Calculated properties

DFT (LDA) gives scandium aluminate (space group No. 148) an electron band mass of 2.50 mₑ.

DFT (LDA) gives HgCd2S2Se (space group P3m1) a formation energy per atom of -0.53 eV atom⁻¹.

WC predicts that N2ScY (space group No. 123) has a lowest Γ-point phonon frequency excluding acoustic modes (imaginary reported as negative) of -150.3 1/cm.

DFT-PBE predicts that Ba2I2O (space group No. 72) has a length of lattice vector a of 7.787 angstrom, a cell length b of 14.03 angstrom, a cell length c of 6.889 angstrom, a mass density of 4.806 g/cc and an average nearest-neighbor distance of 2.981 angstrom. In the lab, it shows a = 7.492, b = 13.909, c = 6.747 Å (re-indexed published powder X-ray pattern, on the paper's own axes).

PET-OMAD-S (machine-learned potential) predicts that Ga2In3N6Sc (space group No. 156) has a B0 of 143 GPa.

r2SCAN+D3(BJ) predicts that Mo2SSe3 (space group No. 156) (-1% biaxial strain parallel to (0001)) has a length of lattice vector a of 3.234 angstrom, a cell length c of 12.89 angstrom, a mass density of 6.555 g/cc, an average nearest-neighbor distance of 2.479 angstrom, a shortest S–neighbor distance in the first coordination shell of 2.408 angstrom and a maximum distance from S to its first-shell neighbors of 2.408 angstrom.

DFT-HSE06 predicts that tetragonal yttrium niobate has a calculated energy band gap of 5.43 eV. Experimentally, YNbO4 (C2/c) has an optical gap of 4.3 eV (luminescence excitation spectrum).

DFT-HSE06 gives 2H-YCuO2 (space group P63/mmc) (at 3 GPa) a calculated lowest direct bandgap of 4.276 eV.

PET-OMat-S (machine-learned potential) gives Co7Ir3 (space group No. 156) an elastic stiffness coefficient c44 of 91.34 GPa.

PET-OMat-S (machine-learned potential) gives Al3La2LuS9 (space group No. 65) (under 6 GPa pressure) a cell volume per atom of 19.1 Å^3/atom.

LCBOP (force field) predicts that a sheet of C (+1% biaxial strain in its plane) has an E(ε) − E(0) of 6.353 meV/atom and a mean normal membrane stress (tension positive) of 3.772 N/m.

DFT (LDA) predicts that tetragonal rutile tin dioxide (+0.5% biaxial strain parallel to (001)) has a cell volume per atom of 12.3 Å^3/atom. When unstrained SnO2 (P42/mnm) is measured, the volume is 11.91 Å³/atom (diffraction).

DFT-PBE gives Ge3Lu2Mn2Si (space group No. 71) a formation energy per atom of -0.38 eV atom⁻¹.

DFT-PBE predicts that C8Si7Sn (space group No. 6) ([010]–[001] shear strain: +6.75%) (remark: without LO-TO splitting) has an ω_max(Γ) of 896 1/cm.

PBE+D3 gives GeN4Si2 (space group No. 11) (+1.6% biaxial strain parallel to (001)) (remark: doubtful) an electron band mass of 0.48 mₑ.

DFT-PBE predicts that FeLa2O6Ti (space group No. 123) has a cell volume per atom of 12.1 Å^3/atom.

rev-vdW-DF2 gives HfMoSe4 (space group P-6m2) (at 6 GPa) an electronic DOS g(EF) of 0.245 states/eV per atom.

PBE+D3 predicts that Al2GaInP4 (space group No. 160) (+1.5% biaxial strain parallel to (10-10)) has an E(ε) − E(0) of 4.702 meV/atom and a mean in-plane stress σ∥ (positive = tensile) of 2.226 GPa.

DFT-r2SCAN predicts that a sheet of VReS4 has a conduction band minimum below the vacuum level of 4.61 eV.

PET-OMAD-S+D3(BJ) (machine-learned potential) predicts that GaSSeTl (space group No. 187) (+1% axial strain in the [1-100] direction) has a cell volume per atom of 24.3 Å^3/atom.

DFT-r2SCAN predicts that AlAs2Ga2Sb (space group No. 156) (-3% axial strain in the [11-20] direction) (remark: without LO-TO splitting) has an ω_max(Γ) of 374 1/cm.

DFT-r2SCAN gives BrCl3K4 (space group No. 166) (remark: without LO-TO splitting) an ω_max(Γ) of 192 1/cm.

DFT-PBE gives manganese dioxide (space group No. 102) a cell volume per atom of 9.4 Å^3/atom. When MnO2 (P42/mnm) is measured, the volume is 9.25 Å³/atom (diffraction).

HSE06@PBE predicts that AsCl2CsSr2 (space group No. 187) ([0001]–[1-100] shear strain: +2.25%) has a calculated energy band gap of 1.17 eV.

PET-OMat-S (machine-learned potential) predicts that Fe7Ru (space group P-6m2) (at 4 GPa) has a cell volume per atom of 10.5 Å^3/atom.

DFT-PBEsol predicts that Ga2PSb (space group No. 115) (+1.5% equibiaxial strain in (001), other strain components zero) has a lowest Γ-point phonon frequency excluding acoustic modes (imaginary reported as negative) of 67.17 1/cm.

PBE0@PBE gives Ga8SSe7 (space group No. 156) (under 1.5 GPa pressure) a calculated energy band gap of 2.16 eV.

MACE-MPA-0 (machine-learned potential) gives MoMn6Co (space group P-6m2) a cell volume per atom of 11.5 Å^3/atom.

DFT-PBEsol predicts that KLiTa2O6 (space group Cmmm) has an electron band mass of 0.39 mₑ.

PBE+D3(BJ) gives 3R-WS2 (space group R3m) (-2.4% biaxial strain in the (0001) plane) a length of lattice vector a of 3.081 angstrom, a cell length c of 18.33 angstrom, a mass density of 8.197 g/cc, an average nearest-neighbor distance of 2.393 angstrom, a shortest W–neighbor distance in the first coordination shell of 2.393 angstrom and a maximum distance from W to its first-shell neighbors of 2.394 angstrom. As measured, unstrained WS2 (3R, R3m) has a = 3.16, c = 18.45 Å and a density of 7.73 g/cm³.

mBJ predicts that hafnium germanate (space group No. 18) has an electron band mass of 0.54 mₑ.

DFT-PBE predicts that beta-tridymite silica (space group No. 194) has a length of lattice vector a of 5.276 angstrom, a cell length c of 8.612 angstrom, a mass density of 1.922 g/cc and an average nearest-neighbor distance of 1.615 angstrom. As measured, it has a = 5.01, c = 8.18 Å (α-tridymite, hexagonal cell) and a density of 2.2 g/cm³ (high tridymite, given as specific gravity).